Calculations on Cu3Au-type PtNi₃ with DFT-PBE yield an elastic stiffness constant C44 of 123.9 GPa, a maximum local spin moment of 0.726 μ_B, a νH of 0.306, a vL (polycrystal) of 5.109 km s⁻¹, a transverse acoustic velocity vT in polycrystalline form of 2.702 km s⁻¹ and a ΘD (elastic) of 390.6 K. Calculations on rock-salt NaBr [Fm-3m] with DFT (LDA) yield an elastic stiffness constant C44 of 10.05 GPa, a νH of 0.274, a vL (polycrystal) of 3.599 km s⁻¹, a transverse acoustic velocity vT in polycrystalline form of 2.009 km s⁻¹ and a ΘD (elastic) of 229.9 K. When it is measured, the C44 is 9.7 GPa (rock-salt, single crystal, 293 K), the Poisson's ratio is 0.264 (NaCl structure, polycrystal, 298 K, Voigt-Reuss-Hill average of single-crystal constants, from single-crystal elastic constants), the longitudinal speed of sound is 3.28 km/s (at 298 K), the transverse speed of sound is 1.912 km/s (rock salt, 300 K, Hill average of single-crystal elastic constants, ultrasonic pulse) and the Debye temperature is 225 K (from elastic constants at 4.2 K). With MACE-MPA-0 (machine-learned potential), we obtain for MnFeC₂O₆ [R3̄, No. 148] an elastic stiffness constant C44 of 28.02 GPa. With MACE-MPA-0 (machine-learned potential), we obtain for KLi₂CuO₂ [I4mm, No. 107] an elastic stiffness constant C44 of 7.57 GPa, a νH of 0.337, a vL (polycrystal) of 4.751 km s⁻¹, a transverse acoustic velocity vT in polycrystalline form of 2.354 km s⁻¹ and a ΘD (elastic) of 329.8 K. Calculations on rock-salt NbC [Fm-3m] (on the lattice of NbN) with DFT-PBEsol yield an elastic stiffness constant C44 of 180.6 GPa, a νH of 0.245, a vL (polycrystal) of 9.249 km s⁻¹, a transverse acoustic velocity vT in polycrystalline form of 5.374 km s⁻¹ and a ΘD (elastic) of 810.9 K. In the lab, unstrained NbC (NaCl type, Fm-3m) shows a Debye temperature of 637 K (298 K, diffraction, X-ray Debye-Waller factors). In the lab, unstrained NbC (fcc, Fm-3m) shows a Poisson's ratio of 0.21. In the lab, unstrained NbC (rock salt, Fm-3m) shows a C44 of 150 GPa (single crystal). Calculations on MgCu₄O₅ [I4̄, No. 82] with MACE-MPA-0 (machine-learned potential) yield an elastic stiffness constant C44 of 36.33 GPa. With PET-MAD-S 1.6+D3(BJ) (machine-learned potential), we obtain for Janus SnSSe [P3m1] an elastic stiffness constant C44 of 10.04 GPa. Calculations on Cd2SeTe [R3m] (on the lattice of Hg2SeTe) with Stillinger-Weber (force field) yield an elastic stiffness constant C44 of 22.46 GPa, a νH of 0.280, a vL (polycrystal) of 3.697 km s⁻¹, a transverse acoustic velocity vT in polycrystalline form of 2.044 km s⁻¹ and a ΘD (elastic) of 216.2 K. With PET-OMat-S+D3(BJ) (machine-learned potential), we obtain for wurtzite InAs [P63mc] an elastic stiffness constant C44 of 21.01 GPa, a νH of 0.298, a Vickers hardness (empirical model) of 3.722 GPa, a vL (polycrystal) of 3.943 km s⁻¹, a transverse acoustic velocity vT in polycrystalline form of 2.116 km s⁻¹ and a ΘD (elastic) of 230.0 K. Experimentally, InAs (F-43m) has a Poisson's ratio of 0.28 (polycrystal), a longitudinal speed of sound of 4.35 km/s and a transverse speed of sound of 2.35 km/s. Experimentally, InAs (cubic, F-43m) has a Debye temperature of 248 K (300 K). Experimentally, InAs (sphalerite, F-43m) has a Vickers hardness of 3.3 GPa. Calculations on Lu2RuFeSi2 [P-4m2] with PET-OMat-S (machine-learned potential) yield an elastic stiffness constant C44 of 50.71 GPa. With SevenNet-l3i5 (machine-learned potential), we obtain for Cu₂InAlO₄ [P3̄m1, No. 164] an elastic stiffness constant C44 of 27.78 GPa, a νH of 0.354, a vL (polycrystal) of 6.096 km s⁻¹, a transverse acoustic velocity vT in polycrystalline form of 2.900 km s⁻¹ and a ΘD (elastic) of 422.5 K. With PET-MAD-S 1.6 (machine-learned potential), we obtain for ordered Ba₀.₅Sr₀.₅Cl₂ [P4/mmm, No. 123] an elastic stiffness constant C44 of 9.40 GPa, a νH of 0.331, a vL (polycrystal) of 4.018 km s⁻¹, a transverse acoustic velocity vT in polycrystalline form of 2.020 km s⁻¹ and a ΘD (elastic) of 215.5 K. Calculations on MnFeCo3Pt3 [P4mm] with PET-OMat-S (machine-learned potential) yield an elastic stiffness constant C44 of 111.2 GPa. Calculations on Sc₂F₃Br₃ [R3, No. 146] with SevenNet-0+D3(BJ) (machine-learned potential) yield an elastic stiffness constant C44 of 3.65 GPa and a νH of 0.318. With EAM (force field), we obtain for Ta₆Co₇ mu phase an elastic stiffness constant C44 of 33.48 GPa. With MACE-MPA-0 (machine-learned potential), we obtain for PbMgS₂ [R3̄m, No. 166] an elastic stiffness constant C44 of 40.56 GPa, a νH of 0.274, a vL (polycrystal) of 4.310 km s⁻¹, a transverse acoustic velocity vT in polycrystalline form of 2.406 km s⁻¹ and a ΘD (elastic) of 283.1 K. Calculations on Be₄Zn₄S₇Se [P3m1, No. 156] with PET-OMat-S (machine-learned potential) yield an elastic stiffness constant C44 of 34.04 GPa. Calculations on Bi₂O₂Te (bismuth oxytelluride) [I4/mmm, No. 139] (at the lattice parameters of Bi₂O₂Se) with DFT-PBEsol yield an elastic stiffness constant C44 of 58.34 GPa, a νH of 0.306, a vL (polycrystal) of 4.240 km s⁻¹, a transverse acoustic velocity vT in polycrystalline form of 2.241 km s⁻¹ and a ΘD (elastic) of 283.3 K. Calculations on Ca₂VGeO₆ [P4/mmm, No. 123] with CHGNet 0.3.0 (machine-learned potential) yield an elastic stiffness constant C44 of 78.44 GPa, a νH of 0.326, a vL (polycrystal) of 7.718 km s⁻¹, a transverse acoustic velocity vT in polycrystalline form of 3.924 km s⁻¹ and a ΘD (elastic) of 585.9 K. With SevenNet-0 (machine-learned potential), we obtain for Pb₃SnSe₄ [P4/mmm, No. 123] an elastic stiffness constant C44 of 9.50 GPa, a νH of 0.307, a vL (polycrystal) of 2.987 km s⁻¹, a transverse acoustic velocity vT in polycrystalline form of 1.577 km s⁻¹ and a ΘD (elastic) of 169.8 K. Calculations on MnAs2O6 [P-31m] with DFT-PBE yield an elastic stiffness constant C44 of 38.25 GPa, a maximum local spin moment of 4.519 μ_B, a νH of 0.298, a vL (polycrystal) of 6.552 km s⁻¹, a transverse acoustic velocity vT in polycrystalline form of 3.511 km s⁻¹ and a ΘD (elastic) of 526.9 K. With MACE-MPA-0 (machine-learned potential), we obtain for BaAl₂ZrO₆ [P4/mmm, No. 123] an elastic stiffness constant C44 of 125.8 GPa, a νH of 0.241, a vL (polycrystal) of 7.459 km s⁻¹, a transverse acoustic velocity vT in polycrystalline form of 4.356 km s⁻¹ and a ΘD (elastic) of 649.2 K. With DFT-PBEsol, we obtain for In₃P₂Sb [P3m1, No. 156] an elastic stiffness constant C44 of 20.92 GPa. With MACE-MPA-0+D3(BJ) (machine-learned potential), we obtain for Ga2TeSe [P3m1] an elastic stiffness constant C44 of 13.27 GPa and a νH of 0.250. Calculations on W4CoCu [R-3m] with EAM (force field) (remark: doubtful: it relaxed to a cell whose proportions differ from the given one's by over 8%) yield an elastic stiffness constant C44 of 42.57 GPa, a νH of 0.404, a vL (polycrystal) of 4.332 km s⁻¹, a transverse acoustic velocity vT in polycrystalline form of 1.742 km s⁻¹ and a ΘD (elastic) of 228.0 K. With PET-OMat-S+D3(BJ) (machine-learned potential), we obtain for BeZn₂S₂Se [P3m1, No. 156] an elastic stiffness constant C44 of 33.01 GPa, a νH of 0.291, a vL (polycrystal) of 5.434 km s⁻¹, a transverse acoustic velocity vT in polycrystalline form of 2.948 km s⁻¹ and a ΘD (elastic) of 369.5 K. With MACE-MPA-0 (machine-learned potential), we obtain for wurtzite HgTe [P63mc] (on the lattice of CdTe) an elastic stiffness constant C44 of 11.17 GPa, a νH of 0.338, a vL (polycrystal) of 2.674 km s⁻¹, a transverse acoustic velocity vT in polycrystalline form of 1.323 km s⁻¹ and a ΘD (elastic) of 132.8 K. Measurements on unstrained HgTe (F-43m) find a Poisson's ratio of 0.344 (isotropic average of measured elastic constants) and a longitudinal speed of sound of 2.76 km/s (298 K). Measurements on unstrained HgTe (zincblende, F-43m) find a Debye temperature of 143 K (T → 0 limit, from elastic constants, ultrasonic pulse superposition). With PET-OMAD-S (machine-learned potential), we obtain for NbSi₃C₄ [P3m1, No. 156] an elastic stiffness constant C44 of 15.89 GPa and a νH of 0.357. Calculations on In₂TlAlSb₄ [P4̄m2, No. 115] with MACE-MPA-0 (machine-learned potential) yield an elastic stiffness constant C44 of 22.37 GPa, a νH of 0.324, a vL (polycrystal) of 3.365 km s⁻¹, a transverse acoustic velocity vT in polycrystalline form of 1.716 km s⁻¹ and a ΘD (elastic) of 175.2 K. Calculations on Ir2PtNi [P3m1] with PET-OMat-S (machine-learned potential) yield an elastic stiffness constant C44 of 56.50 GPa, a νH of 0.347, a vL (polycrystal) of 4.552 km s⁻¹, a transverse acoustic velocity vT in polycrystalline form of 2.204 km s⁻¹ and a ΘD (elastic) of 305.6 K. Calculations on LaPtAl₃ [I4mm, No. 107] with PET-MAD-S 1.6 (machine-learned potential) yield an elastic stiffness constant C44 of 42.57 GPa, a νH of 0.297, a vL (polycrystal) of 4.391 km s⁻¹, a transverse acoustic velocity vT in polycrystalline form of 2.360 km s⁻¹ and a ΘD (elastic) of 287.1 K. With SevenNet-l3i5 (machine-learned potential), we obtain for Ti₃InO₆ [R3, No. 146] an elastic stiffness constant C44 of 39.76 GPa.